r2SCAN predicts that Au3Si [R-3m] (nonmagnetic calculation) has an average volume per atom of 22 Å³/atom.
r2SCAN+U gives HgFe2(AsO4)2(OH)2 [P21/c] an average volume per atom of 12 Å³/atom.
HSE06 predicts that Sr2YTaO6 [P21/c] has an average volume per atom of 14 Å³/atom. Experimentally, it has a volume of 14.04 Å³/atom (293 K, diffraction).
HSE06 predicts that CuSnON [Pmc21] has an average volume per atom of 17 Å³/atom.
r2SCAN gives ordered Sr0.75Ca0.25O [Pm-3m] an average volume per atom of 16 Å³/atom.
PBE0 predicts that Sr2La2O5 [Cmce] has an average volume per atom of 16 Å³/atom.
r2SCAN+rVV10 gives La4Zn2O [I4/mmm] an average volume per atom of 27 Å³/atom.
r2SCAN predicts that Sc2GeO5 [Amm2] has an average volume per atom of 12 Å³/atom. Measurements on Sc2GeO5 (C2/c) find a volume of 12.69 Å³/atom (diffraction).
r2SCAN predicts that LiCd2InSe4 [Cm] has an average volume per atom of 28 Å³/atom.
r2SCAN+rVV10 predicts that Co2Si-type Sr2Ge has an average volume per atom of 33 Å³/atom. Experimentally, Sr2Ge (Pnma) has a volume of 33.67 Å³/atom (diffraction).
HSE06 gives Cu2HgSiTe2Se2 [C2] an average volume per atom of 25 Å³/atom.
r2SCAN+rVV10 predicts that Ca2YAu3 [Cmmm] has an average volume per atom of 23 Å³/atom.
r2SCAN+U gives Ca2Cr2O5 [Ima2] an average volume per atom of 12 Å³/atom.
r2SCAN predicts that Ti6Al2C [Fm-3m] has an average volume per atom of 15 Å³/atom.
r2SCAN+U gives Ba2CoO4 [P21/c] an average volume per atom of 17 Å³/atom. In experiments on it, the volume is 16.64 Å³/atom (293 K, diffraction).
r2SCAN+rVV10 predicts that BiZnO2Cl [P21/m] has an average volume per atom of 18 Å³/atom.